DFT results

C14 HfAl2 was studied in revTPSS, where its lattice constant a equals 5.215 angstrom and its unit-cell parameter c equals 8.627 angstrom. When HfAl2 (P63/mmc) is measured, a = 5.25, c = 8.68 Å. K2O2 (space group Cmce) was studied in BLYP, where its heat of formation equals -1.15 eV atom⁻¹. Experiment gives it a formation enthalpy of -494.1 kJ/mol (298.15 K). Within optB86b-vdW, BaMn2Sb2 (space group No. 139) (remark: in its own antiferromagnetic order) is found to have a magnetization M of 0.00 μB/atom. Within PET-MAD (a learned potential that was trained on r2SCAN), at its own relaxed structure and not DFT's, Zn2SiO4 (space group R-3) is found to have a heat of formation of -2.28 eV atom⁻¹. Experiment gives it a formation enthalpy of -1636.7 kJ/mol (298 K). Within r2SCAN+D3, spinel CoCr2O4 (remark: D3 may have made this false) is found to have a heat of formation of -2.14 eV atom⁻¹. When it is measured, the formation enthalpy is -1430 kJ/mol, or -2.12 eV/atom (298 K, thermochemical tables). Within optB88-vdW, zircon ErVO4 (remark: 4f levels left out) is found to have a calculated minimum direct band gap of 2.87 eV. Within PBE0, IrSe2 (space group No. 62) is found to have a V/N of 19.5 Å³ per atom. In experiments on it, the volume is 19.35 Å³/atom (diffraction). pyrite-type MnTe2 was studied in optB86b-vdW, where its Mn spin moment equals 2.94 Bohr magnetons. When MnTe2 (Pa-3) is measured, the ordered moment is 5 μB (pyrite, for Mn). Ni3S4 (space group Fd-3m) was studied in PBE, where its lattice constant a equals 9.463 angstrom. When Ni3S4 (Fd-3m) is measured, a = 9.457 Å (polydymite). B2 TiNi (space group No. 221) was studied in r2SCAN+rVV10, where its bulk modulus B equals 179 GPa. In experiments on it, the bulk modulus is 140 GPa (B2). YbTe (space group Fm-3m) was studied in SCAN, where its lattice constant a equals 6.235 angstrom. Experiment gives YbTe (Fm-3m) a = 6.34 Å (NaCl type). Within HSE06+D3, KEuPSe4 (space group P21/m) is found to have a V/N of 27.5 Å³ per atom. Experimentally, it has a volume of 29.30 Å³/atom (173 K, diffraction). RhSi (space group No. 14) was studied in HSE06, where its calculated Eg equals 0.00 eV. aragonite (CaCO3) was studied in PBE, where its V/N equals 11.7 Å³ per atom. In experiments on CaCO3 (Pnma), the volume is 12.53 Å³/atom (diffraction). Within PBE0, zincblende ZnS (space group No. 216) is found to have a total (electronic + ionic) dielectric constant of 8.3. Experimentally, it has a static permittivity of 8.9 (300 K, oscillator fit to infrared reflectivity). Ba3ThSe7 (space group No. 44) was studied in LDA, where its heat of formation equals -1.68 eV atom⁻¹. Within revPBE+D3, Ni3Sn4 (space group No. 12) (remark: D3 may have made this false) is found to have a shear modulus (isotropic average) of 56.3 GPa, a polycrystalline Young's modulus E of 145 GPa, an isotropic Poisson's ratio of 0.285, a C11 of 202 GPa, a C12 of 74.1 GPa and a C13 of 67.3 GPa. In experiments on Ni3Sn4 (C2/m), the shear modulus is 50 GPa (293 K, from Young's modulus and Poisson's ratio measured in compression), the Young's modulus is 133.3 GPa (298 K) and the Poisson's ratio is 0.33 (static compression test). Within r2SCAN, cubic perovskite BaSnO3 (remark: of the electrons alone, at long wavelengths) is found to have a n of 2.09 and a linear birefringence of 0.000. Experimentally, it has a refractive index of 1.92 (cubic perovskite, single crystal, at 1800 nm). ZrSeS (space group No. 156) was studied in r2SCAN, where its lattice constant a equals 3.750 angstrom and its unit-cell parameter c equals 6.271 angstrom. Within PBEsol, orthorhombic LuFeO3 (space group Pnma) is found to have a Fe spin moment of 3.43 Bohr magnetons. When LuFeO3 (P63cm) is measured, the ordered moment is 2.84 μB (for Fe, at 6 K, by neutron diffraction, on a bulk sol-gel sample). Within vdW-DF3-opt2, tetragonal WB is found to have a V/N of 10.4 Å³ per atom. In the lab, WB (I41/amd) shows a volume of 10.27 Å³/atom (diffraction). NiCr2O4 (space group Fd-3m) was studied in vdW-DF3-opt2, where its Ni spin moment equals 1.25 Bohr magnetons and its Cr spin moment equals 2.22 Bohr magnetons. Experiment gives NiCr2O4 (Fddd) an ordered moment of 1.83 μB (for Ni, 2 K, neutron powder diffraction) and an ordered moment of 1.49 μB (for Cr, 2 K, neutron powder diffraction). Ga2Sn2S5 (space group No. 33) (single point on the r2SCAN geometry) was studied in an optimally tuned hybrid with spin-orbit coupling, where its calculated Eg equals 2.53 eV. As measured, Ga2Sn2S5 (orthorhombic) has a band gap of 2.02 eV. Ti3SiC2 (space group P63/mmc) was studied in OFR2, where its lattice constant a equals 3.062 angstrom and its unit-cell parameter c equals 17.602 angstrom. Experimentally, it has a = 3.068, c = 17.67 Å (Ti3SiC2 type). Within LAK, Cs2CO3 (space group P21/c) is found to have a V/N of 21.2 Å³ per atom. In experiments on it, the volume is 21.21 Å³/atom (diffraction). rock-salt ZrC (space group Fm-3m) was studied in r2SCANh, where its bulk modulus B equals 235 GPa. Experiment gives ZrC (Fm-3m) a bulk modulus of 223 GPa (cubic, 293 K, polycrystal average from single-crystal data). Within MACE-MPA-0 (a learned potential that was trained on PBE), at its own relaxed structure and not DFT's, tetragonal rutile SnO2 is found to have a heat of formation of -1.59 eV atom⁻¹. As measured, it has a formation enthalpy of -580.7 kJ/mol (tetragonal, 298 K). Within r2SCAN+rVV10, orthorhombic PdSe2 (space group Pbca) is found to have a V/N of 21.9 Å³ per atom. Measurements on PdSe2 (Pbca) find a volume of 21.20 Å³/atom (diffraction). Within RPA, B2 MgAg (single point on the r2SCAN geometry) is found to have a bulk modulus B of 71 GPa. Measurements on it find a bulk modulus of 67.6 GPa (beta', single crystal, 150 K, from single-crystal elastic constants). Within PBEsol, vacancy-ordered double perovskite Cs2TeBr6 (space group No. 225) is found to have a heat of formation of -1.10 eV atom⁻¹. Within G0W0@r2SCAN, c-BAs (single point on the r2SCAN geometry) is found to have a calculated Eg of 2.04 eV. As measured, BAs (F-43m) has a band gap of 1.82 eV (zincblende). Within DD-RSH-CAM with spin-orbit coupling, gamma-CsPbI3 (space group Pnma) (on the r2SCAN+rVV10 structure) is found to have a calculated Eg of 1.74 eV.